Task: estimate the WC result for zinc telluride (ZnTe) [P6422, no. 181] (+2.25% uniaxial deformation along [0001], cell otherwise fixed) (remark: without LO-TO splitting).
Answer: highest zone-center phonon frequency 189 cm⁻¹
In the lab, unstrained ZnTe (F-43m) shows a highest zone-centre phonon of 176.8 cm⁻¹ (inelastic neutron scattering at room temperature).

Task: estimate the r2SCAN+D3(BJ) result for Pt3TeS5 [Cm, no. 8] ([010] axis strained uniaxially by +1.5%) (remark: without LO-TO splitting).
Answer: highest zone-center phonon frequency 360 cm⁻¹

Q: What does PET-OMAD-S (machine-learned potential) give for HgCd2S2Se [Imm2] (remark: without LO-TO splitting)?
A: The highest zone-center phonon frequency is 269 cm⁻¹.

Task: estimate the HSE result for BiAlNb6 [Pm-3, no. 200] (with the lattice vectors of Nb6InBi) (remark: without LO-TO splitting).
Answer: highest zone-center phonon frequency 251 cm⁻¹

Q: What does r²SCAN give for SnCaS2 [P4/mmm, no. 123] (with the lattice vectors of CaSnSe2) (remark: without LO-TO splitting)?
A: The highest zone-center phonon frequency is 166 cm⁻¹.

Q: What does GGA-PBEsol give for Fe7Pd2 [P-31m, no. 162] (remark: doubtful: the cells may be in different spin or electronic states, so their differences needn't come from the stated change; without LO-TO splitting)?
A: The highest zone-center phonon frequency is 291 cm⁻¹.

Q: What does PET-OMAD-S (machine-learned potential) give for MgLu3O [Pm-3m] (remark: without LO-TO splitting)?
A: The highest zone-center phonon frequency is 359 cm⁻¹.

Task: estimate the r2SCAN+D3(BJ) result for TiPt2Se5Te [Cm] (remark: without LO-TO splitting).
Answer: highest zone-center phonon frequency 306 cm⁻¹

Q: What does LDA give for Ge2TiCl8 [C2/m, no. 12] (remark: without LO-TO splitting)?
A: The highest zone-center phonon frequency is 344 cm⁻¹.

Q: What does PET-OMAD-S (machine-learned potential) give for Cu3AsS4 [P-43m] (+2.4% biaxial strain in the (001) plane) (remark: without LO-TO splitting)?
A: The highest zone-center phonon frequency is 315 cm⁻¹.

Q: What does GGA-PBEsol give for Sc2S2O6ClF [Pm, no. 6] (remark: without LO-TO splitting)?
A: The highest zone-center phonon frequency is 1023 cm⁻¹.

Task: estimate the WC result for CdRb2F4 [I4/mmm, no. 139] (remark: without LO-TO splitting).
Answer: highest zone-center phonon frequency 412 cm⁻¹